Computed values

Compound; Symmetry; Case; Theory; Remark; Result; experiment
ε-indium sulfide; -; +1.5% uniaxial deformation along [0001]; HSE06; -; "lattice constant a 6.560 Å; lattice constant c 17.93 Å; density 4.858 g/cm³; mean distance to the nearest neighbour 2.564 Å; shortest distance from S to its first shell of neighbours 2.564 Å; longest distance from S to its first shell of neighbours 2.711 Å"; "unstrained In2S3 (I41/amd): density 4.63 g/cm³; unstrained In2S3 (R-3c): a = 6.561, c = 17.57 Å (diffraction)"
UGe₃; Pm3̄m, cubic; -; rVV10; -; "density of states within about 0.2 eV of the Fermi level 1.067 states/eV per atom; mean Fermi velocity 3.071 10⁵ m/s; shear modulus (Hill average) 54.86 GPa; Young's modulus (Hill average) 138.8 GPa; elastic constant C11 151.1 GPa; elastic constant C12 72.34 GPa"; -
MgCs₂SiTeSe₃; Cm, monoclinic; -; r2SCAN; -; energy of formation -1.12 eV per atom; -
ZrMo₂Se₈; P3̄m1, trigonal; -; HSE06+D3(BJ); -; volume 26.6 Å³ per atom; -
xenon; Im3̄m, cubic; external pressure of 0.5 GPa; G0W0+BSE; -; median energy of the optical transitions 10.88 eV; -
δ-Pd₂Al₃; -; +2% uniaxial deformation along [11̄00]; LDA; -; calculated band gap 0.00 eV; -
Nb₂CoIrNi₈; P4̄m2, tetragonal; -; PBEsol; -; energy of formation -0.22 eV per atom; -
Hf2TaWNi2Si6; Cm; -; HSE06; doubtful: the average over energy may be far from the value at the Fermi level itself, and can even change the other way; density of states within about 0.4 eV of the Fermi level 0.314 states/eV per atom; -
LaKSeTe; R3m, rhombohedral; -; BLYP; -; volume 38.2 Å³ per atom; -
In₃Ga₄P₆As; Cm, monoclinic; -; PBEsol; -; energy of formation -0.29 eV per atom; -
AlSBr; P2₁/m, monoclinic; -; HSE06+D3; -; calculated band gap 4.21 eV; -
C₁₀H₆Cl₂N₂S₂; P1̄, triclinic; external pressure of 4 GPa; r²SCAN+D3(BJ); -; "lattice constant a 5.690 Å; lattice constant b 6.756 Å; lattice constant c 12.19 Å; density 2.100 g/cm³; mean distance to the nearest neighbour 1.298 Å; shortest distance from N to its first shell of neighbours 1.294 Å"; -